SevenNet-l3i5 (machine-learned potential) run on NiAs-type CrTe [P63/mmc] finished: cell volume per atom = 23.3 A^3/atom [observed: volume 21.31 Å³/atom (diffraction)]
PET-OMat-S (machine-learned potential) run on ordered Ba0.25Ca0.75O [C2/m], (010) in-plane biaxial strain of -2.25% finished: energy difference ΔE with respect to the unstrained lattice = 8.959 meV per atom, average in-plane stress (σ_xx + σ_yy)/2 (tensile > 0) = -4.120 GPa
SevenNet-l3i5+D3(BJ) (machine-learned potential) run on Mg2In2O5 [C2/m] finished: shear modulus (VRH average) = 59.90 GPa, Young's modulus (Voigt–Reuss–Hill average) = 154.2 GPa, Hill-averaged Poisson ratio = 0.287, longitudinal sound speed in the polycrystalline material = 6.029 km/s, transverse elastic wave velocity in the polycrystal = 3.296 km/s, Debye characteristic temperature from elastic data = 478.1 K
r2SCAN run on NaCl-type lithium hydride, +3% strain along the [110] axis, no transverse cell relaxation finished: frequency of the lowest Γ-point optical mode (negative values denote imaginary frequencies) = 544.9 1/cm
r2SCAN run on Ni3Cu3Sn2 [Pmm2], +3% biaxial strain parallel to (100), zero out-of-plane strain finished: N(E) within ~0.2 eV of E_F = 0.532 states/eV per atom, energy difference ΔE with respect to the unstrained lattice = 22.05 meV per atom, average in-plane stress (σ_xx + σ_yy)/2 (tensile > 0) = 8.430 GPa
r2SCAN run on Co5B3O9F [Cm] finished: total magnetic moment per atom = 0.17 μ_B/atom
PBE run on WC (tungsten carbide) [Fm-3m], -1.5% biaxial strain parallel to (110), zero out-of-plane strain finished: computed VBM–CBM gap = 0.00 eV [observed: unstrained WC (cubic, Fm-3m): band gap 0 eV (a metal, no gap)]
r2SCAN run on ordered GeSe0.5Te0.5 [Cm], +0.75% uniaxial strain parallel to [010] finished: length of lattice vector a = 13.59 angstrom, b = 4.090 angstrom, lattice parameter c = 11.97 angstrom, mass per unit volume = 5.602 g cm⁻³, mean nearest-neighbour (NN) spacing = 2.663 angstrom, distance from tellurium to the closest atom in its first coordination shell = 2.782 angstrom
SevenNet-0 (machine-learned potential) run on Sc2Al2C2Ge [R3m] finished: stiffness matrix element C44 = 30.93 GPa
LDA run on PtZnSb2 [P-3m1] finished: formation energy = -0.28 eV/atom
PBE run on PtCoO2 [R-3m], -2.25% biaxial strain in the (0001) plane, other dimensions held finished: mean nearest-neighbour (NN) spacing = 1.916 angstrom, distance from cobalt to the closest atom in its first coordination shell = 1.889 angstrom, longest Co–neighbour distance in the first coordination sphere = 1.889 angstrom
SevenNet-l3i5 (machine-learned potential) run on TiMo [Cmmm] finished: formation energy = -0.16 eV/atom
PBE+D3 run on CaFCl [P63/mmc], +0.75% uniaxial strain parallel to [1-100] finished: harmonic average of the effective mass of holes over crystal directions = 1.404 m0
LDA run on TiVO4 [Pmn21], sheared by +6.75% between the [001] and [100] axes finished: maximum spin magnetic moment on a single atom = 0.812 Bohr magnetons
revPBE run on ordered Ga0.75Al0.25N [P3m1] finished: computed VBM–CBM gap = 1.97 eV [observed: Ga0.75Al0.25N (alloy, P63mc): band gap 3.95 eV (film, 106 nm, 300 K, spectroscopic ellipsometry)]
PBE run on Mg2CuO3 [Immm] finished: total magnetic moment per atom = 0.16 μ_B/atom
r2SCAN run on GeSi2O6 [C2], (010) in-plane biaxial strain of +1.5% finished: computed direct band gap = 5.500 eV
HSE06 run on Pb2ZrTiO6 [Pmm2] finished: computed VBM–CBM gap = 3.69 eV
MACE-MPA-0 (machine-learned potential) run on In4Al2N5P [P3m1] finished: shear modulus (VRH average) = 46.62 GPa, Young's modulus (Voigt–Reuss–Hill average) = 122.9 GPa, stiffness matrix element C11 = 172.3 GPa, stiffness matrix element C12 = 79.82 GPa, stiffness matrix element C13 = 76.85 GPa, stiffness matrix element C33 = 203.9 GPa
PET-OMat-S (machine-learned potential) run on Hg2CrGe2 [Imm2] finished: formation energy = 0.40 eV/atom
PBE0@PBE run on SnSSe [P63mc], +1.5% biaxial strain parallel to (0001), zero out-of-plane strain finished: computed VBM–CBM gap = 2.01 eV [observed: SnSSe (alloy, P-3m1): band gap 1.59 eV (nanostructure, diffuse reflectance)]
PW91 run on ordered Mg0.2Zn0.8S [R3m] finished: cell volume per atom = 21.1 A^3/atom
HSE06 run on Bi2IrCoO6 [P4mm] finished: maximum spin magnetic moment on a single atom = 0.479 Bohr magnetons
optB88-vdW run on Y3C2Br [P-3m1] finished: cell volume per atom = 19.6 A^3/atom
PET-OMat-S (machine-learned potential) run on CaZnTe2 [R-3m] finished: formation energy = -0.83 eV/atom
SCAN run on HfZr2Si3C6 [P31m] (remark: doubtful) finished: electron effective mass = 0.28 m0
PBE run on AuFeV2O7 [C2] (remark: doubtful) finished: harmonic average of the effective mass of holes over crystal directions = 2.003 m0
r2SCAN run on LiNb4O5F [P4/mmm] finished: mass per unit volume = 5.618 g cm⁻³, mean nearest-neighbour (NN) spacing = 2.154 angstrom, length of lattice vector a = 4.151 angstrom, lattice parameter c = 8.191 angstrom, Li-site bond length averaged over the 12 nearest neighbours = 2.891 angstrom
r2SCAN run on L12 Pt3Sn [Pm-3m] (remark: without LO-TO splitting) finished: top zone-centre optical mode = 171 1/cm
PBEsol run on Sn3ZnO4, two-dimensional crystal, strained +1.5% along both in-plane axes finished: harmonic average of the effective mass of holes over crystal directions = 3.930 m0, energy difference ΔE with respect to the unstrained lattice = 3.485 meV per atom, average in-plane stress (tensile positive) = 1.126 N/m
SevenNet-l3i5 (machine-learned potential) run on Sr2Ag5Cd5 [P-6m2] finished: formation energy = -0.23 eV/atom
SevenNet-0 (machine-learned potential) run on RhNi3CuAl5 [P4mm] finished: formation energy = -0.67 eV/atom